HSE06 predicts that Y3CuSiS7 (P63) has a calculated largest energy gap near the Fermi level of 2.765 eV and a calculated occupied-unoccupied gap of 2.765 eV.

DD-PBE0 predicts that Y2C3N6 (P-1) has a calculated largest energy gap near the Fermi level of 4.046 eV and a calculated occupied-unoccupied gap of 4.046 eV.

HSE06 gives an Al atom occupying a Ga lattice site (Al_Ga) in Ag2GaBSe4 (No. 82) (1/4 substitution) a calculated largest energy gap near the Fermi level of 2.047 eV and a calculated occupied-unoccupied gap of 2.047 eV.

HSE06 gives Lu substituting for Ca in Ba2CaAl2P4 (P-1) (1 in 4) a calculated largest energy gap near the Fermi level of 0.771 eV and a calculated occupied-unoccupied gap of 0.000 eV.

PBE0 predicts that a Fe atom occupying a vanadium lattice site (Fe_V) in lutetium orthovanadate (LuVO4) (No. 15) (1/4 substitution) has a calculated largest energy gap near the Fermi level of 2.908 eV, a calculated occupied-unoccupied gap of 2.908 eV, a net spin magnetic moment per cell of 3 Bohr magnetons and a largest single-site spin moment (m_max) of 2.452 Bohr magnetons. Experimentally, undoped LuVO4 (I41/amd) has a band gap of 3.79 eV (normal-incidence reflectance maximum).

r²SCAN+D3(BJ) predicts that W2SSe3 (No. 25) has a calculated largest energy gap near the Fermi level of 1.011 eV and a calculated occupied-unoccupied gap of 1.011 eV.

DD-r²SCANH gives a neutral N monovacancy (V_N) (next to 2 Ta) in La2TaN3O (No. 71) (35-atom supercell) a calculated largest energy gap near the Fermi level of 1.359 eV and a calculated occupied-unoccupied gap of 0.000 eV.

HSEsol predicts that a Gd atom occupying a La lattice site (Gd_La) (site 1 of 2) in α-La2W2O9 (1/4 substitution) has a calculated largest energy gap near the Fermi level of 4.352 eV, a calculated occupied-unoccupied gap of 4.352 eV, a net spin magnetic moment per cell of 7 Bohr magnetons and a largest single-site spin moment (m_max) of 6.901 Bohr magnetons.

DD-RSH-CAM predicts that neutral antisite I on the Br sublattice (I_Br) (5-fold site) in Cs2ThBr5I (No. 107) (36-atom supercell) has a calculated largest energy gap near the Fermi level of 6.323 eV and a calculated occupied-unoccupied gap of 6.323 eV.

vdW-DF2 predicts that a neutral Se-on-Pt antisite (next to 6 Se) in Sn2Pt2SSe7 (P1) (36-atom cell) has a calculated largest energy gap near the Fermi level of 0.527 eV and a calculated occupied-unoccupied gap of 0.527 eV.

HSE06 gives beryllium diphosphide (BeP2) (No. 92) a calculated largest energy gap near the Fermi level of 2.105 eV and a calculated occupied-unoccupied gap of 2.105 eV.

HSE06 gives a Sn atom occupying a Te lattice site (Sn_Te) in TlSe-type InGaTe2 (1/16 substitution) a calculated largest energy gap near the Fermi level of 0.298 eV and a calculated occupied-unoccupied gap of 0.298 eV.

HSE06 gives P substituting for S in Ga2S2Te (I41md) (1 in 12) (remark: doubtful) a calculated largest energy gap near the Fermi level of 2.550 eV, a net spin magnetic moment per cell of 0.000 Bohr magnetons and a largest single-site spin moment (m_max) of 0.001 Bohr magnetons.

HSE06+D3(BJ) predicts that VB2F8 (No. 12) has a calculated largest energy gap near the Fermi level of 5.124 eV, a calculated occupied-unoccupied gap of 5.124 eV and a largest single-site spin moment (m_max) of 2.466 Bohr magnetons.

DD-RSH-CAM gives In5P3Sb2 (No. 5) a calculated largest energy gap near the Fermi level of 0.709 eV and a calculated occupied-unoccupied gap of 0.709 eV.

HSE06 predicts that neutral antisite Mg on the Ag sublattice (Mg_Ag) in CsMgAgS2 (No. 67) (30-atom supercell) has a calculated largest energy gap near the Fermi level of 2.625 eV, a calculated occupied-unoccupied gap of 0.266 eV, a net spin magnetic moment per cell of 1 Bohr magnetons and a largest single-site spin moment (m_max) of 0.146 Bohr magnetons.

AM05 gives a neutral Se monovacancy (V_Se) (site 2 of 2) in Pb5S2Se2Te (No. 8) (30-atom supercell) a calculated largest energy gap near the Fermi level of 0.463 eV and a calculated occupied-unoccupied gap of 0.463 eV.

HSE06 predicts that a H atom occupying an O lattice site (H_O) (site 2 of 2) in BaSn2O3 (No. 15) (1/18 substitution) has a calculated largest energy gap near the Fermi level of 1.216 eV and a calculated occupied-unoccupied gap of 0.000 eV.

HSE06 predicts that In5AlP6 (No. 5) has a calculated largest energy gap near the Fermi level of 1.758 eV and a calculated occupied-unoccupied gap of 1.758 eV.

PBEsol+D3 gives a neutral K vacancy in RbKMgH4 (I4mm) (63-atom cell) a calculated largest energy gap near the Fermi level of 3.309 eV and a calculated occupied-unoccupied gap of 0.000 eV.

r²SCANh gives neutral interstitial Se (Se_i) in Bi3Sb3Se2Te7 (No. 1) (30-atom supercell) a calculated largest energy gap near the Fermi level of 0.949 eV and a calculated occupied-unoccupied gap of 0.949 eV.

SG4 predicts that Bi substituting for Ta in Ta2O5 (Cmmm) (8.33% Bi) has a calculated largest energy gap near the Fermi level of 1.573 eV and a calculated occupied-unoccupied gap of 1.573 eV. When undoped Ta2O5 (phase not stated) is measured, the band gap is 4.2 eV (300 K).

HSE06 predicts that Mn substituting for Ge (6-fold site) in Ge3N4 (I41/amd) (1 in 12) has a calculated largest energy gap near the Fermi level of 2.414 eV, a calculated occupied-unoccupied gap of 2.414 eV, a net spin magnetic moment per cell of 3 Bohr magnetons and a largest single-site spin moment (m_max) of 3.109 Bohr magnetons.

r²SCANh gives a Ti atom occupying a Ga lattice site (Ti_Ga) in InGaAsSb (No. 156) (1/9 substitution) a calculated largest energy gap near the Fermi level of 0.601 eV, a net spin magnetic moment per cell of 1 Bohr magnetons and a largest single-site spin moment (m_max) of 0.044 Bohr magnetons.